Calculated properties

CdZnCs₄Sb₂H₂ (space group Pm), uniaxial strain ε = -0.5% along [001] / DFT-PBEsol / calculated Eg^dir 1.307 eV
TiPbGeO₅ (space group C2/c), under 8 GPa pressure / hybrid DFT (HSE06) / calculated Eg^dir 2.934 eV / median optical excitation energy 7.892 eV
Tl₃ZnAsSe₄ (space group P1), constrained to the ZnIn₃AsSe₄ lattice / DFT-PBEsol (remark: doubtful: the gap is so narrow that the bands may be crossed or inverted) / calculated Eg^dir 0.114 eV
Al₆N₅As (space group R3) / DFT (LDA) / calculated Eg^dir 2.159 eV
Sc₂CI₂ (space group P3̄m1), (0001)-plane biaxial strain: -1.5% / M06-SX / calculated Eg^dir 2.106 eV
Bi₂Sc₂Sb₂Te₉ (space group Cm) / r2SCANh / calculated Eg^dir 1.239 eV
PbCN₂ (space group P6₃/mmc) / DFT (r2SCAN) / calculated Eg^dir 2.355 eV
rock-salt YN (space group Fm-3m), -0.75% uniaxial strain along [001] / DD-RSH-CAM / calculated Eg^dir 1.524 eV; vs experiment: unstrained YN (Fm-3m): smallest direct gap 1.45 eV (powder, optical absorption edge)
AlLuZnTe₄ (space group I4̄) / BEEF-vdW / calculated Eg^dir 2.073 eV
Si / optPBE-vdW / calculated Eg^dir 2.627 eV; vs experiment: smallest direct gap 3.4 eV (298 K, at Γ)
C₁₀H₅ClS₃ (space group P1̄) / RS-DDH / calculated Eg^dir 2.665 eV
Ga₄PAsBiSb (space group Pm) / r2SCAN0 (remark: doubtful) / calculated Eg^dir 0.518 eV
PbB₂O₃F₂ (space group P31m) / M05 / calculated Eg^dir 7.921 eV
ZnHg₄SeTe₄ (space group I4̄m2), (001)-plane biaxial strain: -2% / hybrid DFT (HSE06) / calculated Eg^dir 0.174 eV
ZnTe (space group P6₃mc) / PBEsol+D3(BJ) / calculated Eg^dir 1.176 eV; vs experiment: ZnTe (F-43m): band gap 2.28 eV (298 K)
Pb₃SeTe₂ (space group P3̄m1) / r2SCANh / calculated Eg^dir 1.173 eV
layered NbLiO₂, uniaxial strain ε = +3% along [11̄00] / rSCAN / calculated Eg^dir 1.559 eV
Zn₅MgS₆ (space group C222), -3% [001] uniaxial strain, lateral dimensions fixed / hybrid DFT (HSE06) / calculated Eg^dir 3.614 eV / hole effective mass (harmonic mean over directions) 0.490 mₑ / median optical excitation energy 7.723 eV
ZnScCsF₆ (space group P312) / DD-r2SCANH / calculated Eg^dir 11.52 eV
GaYN₂ (space group P3̄m1) / MN15 / calculated Eg^dir 3.163 eV
C₈H₄N₂ (space group P2₁/c), under 3 GPa pressure / SCAN0 / calculated Eg^dir 4.713 eV
double perovskite TaLa₂LiO₆ / r2SCAN+D3(BJ)-ATM / calculated Eg^dir 4.550 eV
wurtzite CdTe (space group P6₃mc), shear strain of +3.6% between the [112̄0] and [11̄00] directions / vdW-DF3-opt2 / calculated Eg^dir 0.468 eV; vs experiment: CdTe (P63mc): band gap 1.47 eV (film, UV-Vis absorption)
Ga₂In₂B₄AsP₇ (space group P1), P1-type order, 26% pairs of dissimilar atoms / hybrid DFT (HSE06) (remark: doubtful: a label or description may not fit the structure that was computed) / calculated Eg^dir 0.985 eV / energy relative to the P1 ordering with 32% unlike pairs 11.58 meV/atom